Cu2SnS3 (Cc), (010) surface, 11.6 Å film | r2SCAN | ionization energy 5.00 eV [experiment: Cu2SnS3 (Cc): ionisation energy 5.18 eV (powder, photoemission yield spectroscopy)]
orthorhombic Zr2TaAu (Ama2) | PBEsol | formation enthalpy -0.29 eV/atom